| Compound | Space group | System | experiment | Theory | Remark | Result |
|---|---|---|---|---|---|---|
| HfZr2Ru4Ge2Si2 | Immm | - | - | PET-OMAD-S (machine-learned potential) | - | formation energy per atom -0.77 eV per atom |
| Sr3In2SnGe | Imm2, No. 44 | - | - | PET-OMat-S (machine-learned potential) | - | G_Hill 20.88 GPa; VRH Young's modulus 52.34 GPa; Poisson's ratio (Hill) 0.253; longitudinal wave velocity of the polycrystalline aggregate 3.586 km s⁻¹; shear sound speed (polycrystalline) 2.062 km s⁻¹; Debye temperature (elastic) 212.5 K |
| MnRuCo3Ni3 | Amm2, No. 38 | - | - | r²SCAN | - | electronic DOS in a window of about ±0.2 eV centered on the Fermi energy 0.878 states/eV per atom; spin polarization near E_F -28.22 %; largest local magnetic moment (spin contribution) 3.453 Bohr magnetons |
| BaFe2Sb4O14 | C2/c, No. 15 | - | - | HLE17 | - | magnetic moment 0.38 μB per atom |
| InAlB2As4 | I-42m | - | - | r²SCAN | - | C13 59.16 GPa; C33 182.6 GPa; C44 69.55 GPa; Poisson's ratio (Hill) 0.232; empirically predicted hardness H_V 8.890 GPa; longitudinal wave velocity of the polycrystalline aggregate 5.804 km s⁻¹ |
| SrCo3 | R-3m | on the lattice of SrCu3 | - | HSE | - | computed band gap 0.00 eV |
| CsDyS2 | R-3m | - | - | PET-OMat-S (machine-learned potential) | - | average volume per atom 29.4 Å³ per atom |
| Ca2AuO2Cl | R-3m, No. 166 | +1% equibiaxial strain in (0001) | - | GGA-PBEsol | - | electron effective mass 0.55 m_0 |
| Ca4SnTe5 | I4/mmm, No. 139 | under 6 GPa | - | HSE | - | computed smallest direct gap 0.723 eV |
| InAlPSb | P21/m | +2% biaxial strain in the (001) plane | - | GGA-PBEsol | - | electronic DOS in a window of about ±0.2 eV centered on the Fermi energy 0.298 states/eV per atom; average in-plane normal stress (+ tensile, − compressive) 1.597 GPa |
| ZnCoO2 | Pmmm | - | - | GGA-PBEsol | - | density ρ 6.932 g/cm3; mean nearest-neighbor separation 2.090 Å; lattice parameter along the a axis 2.886 Å; unit-cell edge length b 3.024 Å; lattice parameter c 4.291 Å; average Co-site bond length (6 nearest neighbors) 2.108 Å |
| CHN5O3 | Cc, No. 9 | - | a = 7.995, b = 9.14, c = 6.227 Å (single crystal, 173 K, single-crystal X-ray diffraction, on the paper's own axes) | rVV10 | - | lattice parameter along the a axis 7.967 Å; lattice parameter c 6.200 Å; density ρ 1.991 g/cm3; mean nearest-neighbor separation 1.241 Å; angle between the a and c axes of the conventional cell 99.31 degrees |
| Cd3PbTe4 | Pm-3m, No. 221 | - | - | GGA-PBEsol | - | formation energy per atom -0.26 eV per atom |
| Ga10N8AsP | C222, No. 21 | - | - | HSE | - | computed band gap 0.00 eV |
| Nb2FeNi9 | P4/mmm, No. 123 | - | - | GGA-PBEsol | without LO-TO splitting | highest phonon wavenumber at q = 0 (without LO–TO splitting) 268 cm^-1 |
| Pb2Cd2SSe3 | Cm | - | - | MACE-MPA-0 (machine-learned potential) | - | formation energy per atom -0.52 eV per atom |
| Ni3Cu2Zn3 | Immm, No. 71 | -1.5% equibiaxial strain in (001) | - | r²SCAN | - | electronic DOS in a window of about ±0.2 eV centered on the Fermi energy 0.328 states/eV per atom; energy difference ΔE with respect to the unstrained lattice 5.982 meV atom⁻¹; average in-plane normal stress (+ tensile, − compressive) -5.644 GPa |
| iridium monosilicide (IrSi) | Pmmn, No. 59 | - | IrSi (Pnma): formation enthalpy -129 kJ/mol | r²SCAN | - | formation energy per atom -0.57 eV per atom |
| Sc4In3N7 | I4/mmm, No. 139 | I4/mmm ordering, 57% unlike pairs | - | TPSS | - | computed band gap 0.43 eV |
| Ti3Ir | Immm, No. 71 | - | - | DFT-LDA | doubtful: it includes the strain energy of another functional's geometry | formation energy per atom -0.56 eV per atom |
| VBSbO | P4/nmm, No. 129 | - | - | r²SCAN | - | electronic DOS in a window of about ±0.2 eV centered on the Fermi energy 0.412 states/eV per atom; spin polarization near E_F 73.73 %; largest local magnetic moment (spin contribution) 2.403 Bohr magnetons |
| C14H10Br2 | P21/c, No. 14 | under 1.5 GPa | - | rVV10 | doubtful | electron effective mass 2.59 m_0 |
| Y2ScAlO6 | C2/m, No. 12 | - | - | CAM-B3LYP | - | computed band gap 9.13 eV |
| Sr2Ga2O5 | Immm, No. 71 | - | - | GGA-PBEsol | - | computed band gap 2.17 eV |
| B2 TiIr | - | under 8 GPa | - | r²SCAN | - | electronic DOS in a window of about ±0.2 eV centered on the Fermi energy 1.657 states/eV per atom |
| CaCu2GeS4 | I-42m | - | - | MACE-MPA-0 (machine-learned potential) | - | average volume per atom 20.9 Å³ per atom |
| Sn2BiNbO6 | R3, No. 146 | +4.5% [11-20] uniaxial strain | - | r2SCAN+rVV10 | doubtful | electron effective mass 1.05 m_0 |
| Ag2BiGaSe4 | P-1 | P-1 order | - | MS-PBEl | doubtful: it includes the strain energy of another functional's geometry | energy per atom referenced to the C2/m atomic arrangement -95.50 meV atom⁻¹ |
| Hf2Cu2GaSiAs2 | P-4m2, No. 115 | - | - | PET-OMat-S (machine-learned potential) | - | formation energy per atom -0.47 eV per atom |
| ZnInBiTe | R3m, No. 160 | - | - | r²SCAN | - | density ρ 6.363 g/cm3; mean nearest-neighbor separation 2.756 Å; lattice parameter along the a axis 4.575 Å; lattice parameter c 22.32 Å; average Bi-site bond length (4 nearest neighbors) 2.811 Å |
| CrMn2Br6 | C2/m, No. 12 | - | - | r2SCAN+rVV10 | - | formation energy per atom -1.35 eV per atom |
| HfNbZn6 | P4/mmm, No. 123 | - | - | HSE12s | - | electronic DOS in a window of about ±0.2 eV centered on the Fermi energy 0.411 states/eV per atom |